Comparing methods with experiment: lattice constant a

Tb2O2Te (I4/mmm): calculated: PBEsol 3.891 Å | measured: 3.939 Å (diffraction); 3.937 Å (powder X-ray diffraction)
GdBi2O4Cl (P4/mmm): calculated: PBEsol 3.867 Å | measured: 3.876 Å (powder, diffraction)
BaAg2As2 (I4/mmm): calculated: PBE 4.586 Å; PBEsol 4.487 Å; r2SCAN 4.571 Å | measured: 4.603 Å (295 K, diffraction)
melilite-type Ba2FeGe2O7: calculated: r2SCAN 8.51 Å; PBE+U 8.586 Å | measured: 8.475 Å (melilite type, X-ray diffraction)
antiperovskite K3AuO: calculated: PBEsol 5.205 Å; r2SCAN 5.229 Å | measured: 5.24 Å (diffraction)
Li2NbF6 (P-31m): calculated: r2SCAN 4.913 Å | measured: 4.963 Å (Li2ZrF6 type, powder, X-ray diffraction)
Zr6FeBi2 (P-62m): calculated: r2SCAN 7.923 Å | measured: 7.857 Å (polycrystal, powder XRD); 7.863 Å (hexagonal Zr6CoAl2-type, 300 K, powder XRD)
hexagonal close-packed Sr: calculated: PBEsol 4.179 Å; PBE 4.249 Å; r2SCAN 4.287 Å | measured: 4.32 Å (hcp, higher-temperature allotrope); 4.28 Å (β (hcp), phase stable above 486 K); 4.31 Å (β, hcp, high-temperature phase, 215-605 C)